First-principles data

Q: What does PET-OMat-S (machine-learned potential) give for the magnesium silver hafnium selenide MgAg2HfSe4 in No. 82 (remark: without LO-TO splitting)?
A: The highest-frequency Γ mode without LO–TO splitting is 257 cm-1.

Q: What does MS-B86bl give for CV2 in Pbcn (+2% uniaxial strain along [100])?
A: The near-Fermi-level density of states (DOS, window half-width ≈ 0.4 eV) is 0.619 states/eV per atom.

Task: estimate the r2SCAN+D3(BJ) result for the niobium sulfide NbS2 in No. 187 (shear strain of +3% between the [11-20] and [1-100] directions).
Answer: near-Fermi-level density of states (DOS, window half-width ≈ 0.4 eV) 0.682 states/eV per atom, E(ε) − E(0) 3.098 meV/atom and shearing stress 1.766 GPa

Q: What does HSE06 give for the lead molybdenum fluoride PbMoF6 in No. 149?
A: The highest spin moment of any atom is 1.729 μ_B.

Task: estimate the optB88-vdW result for intermetallic Pt3AgIn2 in No. 123.
Answer: near-Fermi-level density of states (DOS, window half-width ≈ 0.2 eV) 0.411 states/eV per atom

Q: What does PET-OMAD-S (machine-learned potential) give for the barium gold silicide BaAu2Si in No. 194?
A: The G_VRH is 22.85 GPa, the E_VRH is 60.74 GPa, the elastic tensor component C11 is 105.3 GPa, the elastic tensor component C12 is 54.69 GPa, the elastic tensor component C13 is 33.95 GPa and the elastic tensor component C33 is 86.20 GPa.

Q: What does r2SCAN give for the mercury zinc sulfide HgZn6S7 in No. 160?
A: The average volume per atom is 20.4 Å3/atom.

Task: estimate the rev-vdW-DF2 result for the niobium molybdenum sulfide NbMoS4 in No. 10.
Answer: average volume per atom 18.6 Å3/atom

Q: What does r2SCAN give for the potassium lanthanum telluride KLaTe4 in No. 125?
A: The lowest zone-centre optic mode frequency (negative when imaginary) is 28.27 cm-1.

Q: What does r2SCAN+D3(BJ) give for CSe2 in No. 136?
A: The elastic tensor component C33 is 7.76 GPa, the elastic tensor component C44 is 3.61 GPa and the νH is 0.325.

Task: estimate the r2SCAN result for ordered NbMn2Ge0.5Si0.5 in No. 123 (remark: doubtful: it relaxed to a cell whose proportions differ from the given one's by over 8%).
Answer: near-Fermi-level density of states (DOS, window half-width ≈ 0.2 eV) 0.447 states/eV per atom, spin polarisation near the Fermi level -16.03 %, G_VRH 51.82 GPa, E_VRH 133.0 GPa, elastic tensor component C11 168.4 GPa and elastic tensor component C12 71.81 GPa

Experimentally, Sn3O4 (P21/c) has a band gap of 2.61 eV (nanostructure, diffuse reflectance).
Q: What does LAK give for the tin oxide Sn3O4 in No. 14 (ε_[001] = -1.5%, uniaxial)?
A: The theoretical E_gap is 2.18 eV.